Calculated properties

Task: estimate the MACE-MPA-0 (machine-learned potential) result for BaZnCd2O4 [No. 123].
Answer: cell volume per atom 15.6 A^3/atom

Task: estimate the r2SCAN result for InGa2BN4 [No. 156] (at 8 gigapascals).
Answer: harmonic mean of the directional hole effective masses 0.553 m_e

Q: What does MS2 give for NiMn2SnO6 [No. 146] (under biaxial strain of +3% in the (0001) plane)?
A: The net magnetic moment μ is 0.60 Bohr magnetons per atom.

Task: estimate the PBE result for ScTaN2 [P63/mmc] (+1.5% shear strain between [0001] and [1-100]).
Answer: density of states within about 0.2 eV of the Fermi energy 0.018 states/eV per atom

Q: What does r2SCAN give for In2GaAl3P6 [No. 115] (under biaxial strain of -3% in the (110) plane)?
A: The harmonic mean of the directional hole effective masses is 0.286 m_e, the energy relative to the unstrained structure is 16.30 meV atom⁻¹ and the mean biaxial stress (tension positive) is -4.067 GPa.

Q: What does PBEsol give for HfNb3Si4 [No. 47] (at 4 gigapascals)?
A: The largest Si–ligand distance in the first coordination shell is 2.991 Å and the volume change is -2.320 %.

Q: What does PBE give for half-Heusler LaPtBi?
A: The polycrystalline shear modulus in the Voigt-Reuss-Hill approximation is 32.39 GPa, the aggregate Young's modulus Y (VRH) is 85.31 GPa, the elastic stiffness constant C11 is 134.1 GPa, the elastic stiffness constant C12 is 49.51 GPa, the elastic stiffness constant C44 is 27.07 GPa and the polycrystalline Poisson's ratio ν (Hill average) is 0.317.

Task: estimate the PET-OMAD-S (machine-learned potential) result for Ga2Al3As5 [R3m].
Answer: lowest zone-center optical phonon frequency (negative if imaginary) 44.88 cm^-1

Q: What does PBE give for ScNiSb [F-43m] (on the lattice of LuNiSb)?
A: The maximum local spin moment is 0.000 μ_B.

Task: estimate the PBE+D3+SOC result for Ga4As3P [No. 8].
Answer: electron effective mass m* 0.09 m_e
When GaP0.25As0.75 (alloy, F-43m) is measured, the electron mass is 0.15 m_e (5.7e+18 carriers per cm³, 300 K, n-type, reflectivity and Faraday rotation).

Task: estimate the r2SCAN+rVV10 result for CdSn3O4 [Pmm2] (at 1.5 GPa) (remark: doubtful).
Answer: density of states within about 0.2 eV of the Fermi energy 0.076 states/eV per atom

Q: What does PBEsol give for BaPbZr2O6 [P4/mmm]?
A: The calculated energy band gap is 3.19 eV.

Q: What does PBE give for AgZn3B [No. 191] (at 6 gigapascals)?
A: The cell volume per atom is 13.3 A^3/atom.

Q: What does r2SCAN+rVV10 give for MgHfSi [No. 194]?
A: The density of states within about 0.2 eV of the Fermi energy is 0.592 states/eV per atom.

Task: estimate the PBEsol result for TaNbMo2 [No. 10] (under uniaxial strain of +3.6% in the [100] direction).
Answer: largest Ta–ligand distance in the first coordination shell 2.902 Å and average lateral strain -1.278 %

Q: What does PBEsol give for hcp Li [No. 194]?
A: The density of states within about 0.2 eV of the Fermi energy is 0.492 states/eV per atom and the mean magnitude of the group velocity on the Fermi surface is 7.657 10⁵ m/s.

Q: What does LDA give for Si [No. 221]?
A: The cell volume per atom is 15.7 A^3/atom.
Experiment gives Si (Fd-3m) a volume of 20.02 Å³/atom (300 K, diffraction).

Task: estimate the r2SCAN result for a sheet of In3GaSe3S (-0.75% biaxial strain in its plane) (remark: doubtful).
Answer: EA 4.20 eV

Task: estimate the vdW-DF-C09 result for VIrSi [No. 189] (remark: doubtful: it includes the strain energy of another functional's geometry).
Answer: heat of formation -0.60 eV per atom

Q: What does SevenNet-0 (machine-learned potential) give for KLaRu2O6 [P4/mmm] (-1.2% uniaxial strain along [001])?
A: The cell volume per atom is 12.5 A^3/atom.

Task: estimate the HSE06 result for Sr2AgO6I [No. 225].
Answer: calculated smallest direct gap 0.785 eV

Q: What does HSE06 give for HfTi2SiO8 [No. 6]?
A: The calculated smallest direct gap is 3.342 eV.

Task: estimate the LDA result for half-Heusler TaFeSb (under biaxial strain of +1% in the (001) plane).
Answer: harmonic mean of the directional hole effective masses 0.976 m_e

Task: estimate the PET-MAD-S 1.6+D3(BJ) (machine-learned potential) result for Rb5PH2 [No. 123].
Answer: cell volume per atom 36.7 A^3/atom

Q: What does r2SCAN give for RbBiV2O7 [No. 26]?
A: The net magnetic moment μ is 0.00 Bohr magnetons per atom.

Q: What does rev-vdW-DF2 give for GeBiSbS4 [No. 8]?
A: The ρ is 5.268 g/cm3, the ⟨d_NN⟩ is 2.646 Å, the a-axis lattice constant is 25.35 Å, the b-axis lattice constant is 3.911 Å, the unit cell dimension c is 6.786 Å and the angle β between the conventional lattice vectors a and c is 95.03 degrees.

Q: What does PBEsol give for InGa3P4 [No. 156]?
A: The electron effective mass m* is 0.18 m_e.

Task: estimate the rev-vdW-DF2 result for CrSBr [No. 59] (magnetic moments reversed on every other (010) plane).
Answer: net magnetic moment μ 0.00 Bohr magnetons per atom
Experiment gives CrSBr (orthorhombic layered van der Waals, Pmmn) a saturation moment per atom of 0.9167 μB (single crystal, in a saturating field, magnetization).

Task: estimate the PET-OMAD-S (machine-learned potential) result for RuCoGa2 [No. 225].
Answer: polycrystalline shear modulus in the Voigt-Reuss-Hill approximation 84.64 GPa, aggregate Young's modulus Y (VRH) 222.3 GPa, elastic stiffness constant C11 289.4 GPa, elastic stiffness constant C12 152.5 GPa, elastic stiffness constant C44 97.51 GPa and polycrystalline Poisson's ratio ν (Hill average) 0.313

Q: What does revPBE+D3(BJ) give for a two-dimensional crystal of GeC (+0.8% uniaxial strain along the shortest lattice vector)?
A: The energy relative to the unstrained structure is 1.210 meV atom⁻¹ and the σ_2D (uniaxial, tensile positive) is 1.093 N/m.

Task: estimate the PW91 result for tetragonal Mo2N.
Answer: density of states within about 0.2 eV of the Fermi energy 0.681 states/eV per atom

Q: What does PBEsol give for W2Mo5 [No. 12] (at 7.5 gigapascals)?
A: The calculated energy band gap is 0.00 eV.